Computed values

Compound & Symmetry & System & Functional & Remark & Result & experiment \\
\hline
AgNiP & I4/mmm & - & r2SCAN+rVV10 & - & mean atomic volume 14.1 Å³ per atom & - \\
CsAgSiF$_6$ & P312 & - & r2SCAN meta-GGA & without LO-TO splitting & highest-frequency Γ mode without LO–TO splitting 707 cm^-1 & - \\
Ga$_2$BiSbS$_4$ & P2 & - & PET-OMat-S (machine-learned potential) & - & ω$_{max}$(Γ) of the simulation cell 338.7 cm^-1 & - \\
Sn$_2$HfGeN$_4$ & Cm & +1% uniaxial strain parallel to [010] & PET-MAD-S 1.6+D3(BJ) (machine-learned potential) & - & mean atomic volume 15.2 Å³ per atom & - \\
RuCu8 & I4/mmm & - & DFT (PBEsol) & - & DOS within ~0.2 eV of E$_F$ 0.692 states/eV per atom; Voigt–Reuss–Hill shear modulus 55.10 GPa; VRH-averaged elastic modulus E 150.2 GPa; C$_{11}$ 284.2 GPa; C$_{12}$ 97.00 GPa; C$_{13}$ 166.3 GPa & - \\
wurtzite ZnO & - & biaxial ε$_∥$ = +0.8%, (10$\bar{1}$0) plane & HSE06 hybrid DFT & - & calculated E$_{gap}$ 2.29 eV & unstrained ZnO (P63mc): band gap 3.4 eV (298 K) \\
HgAl$_2$SeTe$_3$ & P1 & - & HSE06 hybrid DFT & - & cell length a 6.121 Å; lattice constant b 6.153 Å; unit cell dimension c 7.195 Å; ρ$_{calc}$ 5.441 g/cm^3; average nearest-neighbor distance ⟨d$_{NN}$⟩ 2.555 Å & - \\
K$_2$PbBiSb & Ima2 & - & DFT (PBEsol) & - & E$_{form}$ -0.18 eV atom⁻¹ & - \\
Sr$_2$SSe & P4/mmm & - & HSE06 hybrid DFT & - & calculated E$_{gap}$ 3.26 eV & - \\
Sb$_2$S$_2$Te & R$\bar{3}$m & biaxial ε$_∥$ = -0.75%, (0001) plane & DD-r2SCANH & - & calculated E$_{gap}$ 1.11 eV & - \\
D022 TaAl$_3$ & - & biaxial ε$_∥$ = -1%, (001) plane & HISS+SOC & without LO-TO splitting & highest-frequency Γ mode without LO–TO splitting 388 cm^-1 & - \\
SiGe & Pmma & at p = 3 GPa & SevenNet-l3i5 (machine-learned potential) & - & mean atomic volume 21.2 Å³ per atom & - \\
Al$_5$BN$_6$ & P31m & +3% uniaxial strain parallel to [0001] & r2SCAN meta-GGA & - & cell length a 5.210 Å; unit cell dimension c 4.972 Å; ρ$_{calc}$ 3.264 g/cm^3; average nearest-neighbor distance ⟨d$_{NN}$⟩ 1.775 Å; shortest B–neighbor distance in the first coordination shell 1.646 Å; d$_{max}$ from B to its first coordination shell 1.651 Å & - \\
Mo2Ru4AgAl & R-3m & -1.2% uniaxial strain along [0001] & r2SCAN meta-GGA & - & lowest zone-center optical phonon frequency (negative if imaginary) 121.8 cm^-1 & - \\
Be$_2$Zn$_3$S$_5$ & R3m & - & DFT (PBEsol) & - & static dielectric constant ε$_0$ 8.4 & - \\
zincblende InSb & F$\bar{4}$3m & uniaxial strain ∥ [110]: +3.6%, transverse dimensions constant & DFT (PBEsol) & - & E$_{strained}$ − E$_{unstrained}$ 8.600 meV/atom; uniaxial stress (+ tensile, − compressive) 2.525 GPa & - \\
KGdTe$_2$ & R$\bar{3}$m & +1.6% uniaxial strain parallel to [0001] & DFT (PBEsol) & - & mean atomic volume 35.1 Å³ per atom & unstrained KGdTe2 (R-3m): volume 35.66 Å³/atom (diffraction) \\
Mo$_2$PdSi$_3$ & Amm2 & - & SevenNet-l3i5 (machine-learned potential) & doubtful: the cell is unstable against strain in DFT & bulk modulus 179 GPa & - \\
BPO$_4$ & F$\bar{4}$3m & - & r2SCAN meta-GGA & - & lowest zone-center optical phonon frequency (negative if imaginary) -191.6 cm^-1; one-third of the trace of the high-frequency dielectric tensor 2.194; n$_{avg}$ (long-wavelength limit, mean over directions) 1.481; refractive index difference n$_e$ − n$_o$ 0.000 & BPO4 (I-4): size of the birefringence 0.0052 (at 1014 nm); BPO4 (quartz type, P3121): refractive index 1.642 (at 589 nm); BPO4 (tetragonal I-4): electronic permittivity 2.7 (single crystal, in the basal plane, 300 K, FTIR reflectivity) \\
SrGeN$_2$ & I$\bar{4}$2d & - & HSE06 hybrid DFT & - & E$_{form}$ -0.57 eV atom⁻¹ & - \\
CaPbHf$_2$O$_6$ & Imm2 & - & DFT (PBEsol) & - & lowest zone-center optical phonon frequency (negative if imaginary) -41.19 cm^-1; one-third of the trace of the high-frequency dielectric tensor 5.399; n$_{avg}$ (long-wavelength limit, mean over directions) 2.324 & - \\
LiPtGa$_2$ & Fm$\bar{3}$m & - & PET-OMAD-S (machine-learned potential) & - & mean atomic volume 14.1 Å³ per atom & volume 13.87 Å³/atom (diffraction) \\
Mg$_2$Y$_2$HgAu$_3$ & I4mm & - & vdW-DF & - & mean atomic volume 21.6 Å³ per atom & - \\
1T-VS$_2$ & P$\bar{3}$m1 & -1.2% uniaxial strain parallel to [11$\bar{2}$0] & r2SCAN+D3(BJ) & - & mean atomic volume 17.2 Å³ per atom & - \\
NaHClBr & Cm & +0.75% biaxial strain in the (100) plane & HISS+SOC & - & calculated E$_{gap}$ 6.20 eV & - \\
Cu$_2$AlBS$_4$ & I$\bar{4}$ & - & HSE06 hybrid DFT & without LO-TO splitting & highest-frequency Γ mode without LO–TO splitting 639 cm^-1 & - \\
CeTeCl & P4/nmm & - & rMS-RPBEl & - & mean atomic volume 28.2 Å³ per atom & - \\
CsHS & P2$_1$/m & - & r2SCAN meta-GGA & - & ρ$_{calc}$ 2.951 g/cm^3; average nearest-neighbor distance ⟨d$_{NN}$⟩ 1.972 Å; cell length a 4.880 Å; lattice constant b 5.392 Å; unit cell dimension c 7.265 Å; lattice parameter β (conventional cell) 102.3 deg & - \\
Cs2ZrCl6 & P-3m1 & +0.5% uniaxial strain along [1-100] & DFT (PBEsol) & - & mean atomic volume 30.2 Å³ per atom & unstrained Cs2ZrCl6 (Fm-3m): volume 31.50 Å³/atom (diffraction) \\
MgZn3STe3 & Amm2 & - & r2SCAN meta-GGA & - & m$_e$* 0.15 m_e & - \\
Al4PAs2Sb & I-42m & +3% uniaxial strain along [100] & PET-OMat-S (machine-learned potential) & without LO-TO splitting & highest-frequency Γ mode without LO–TO splitting 388 cm^-1 & - \\
NiAs-type MgSe & P63/mmc & - & vdW-DF-C09 & - & calculated E$_{gap}$ 2.45 eV & MgSe (zinc blende, F-43m): band gap 4.05 eV (300 K) \\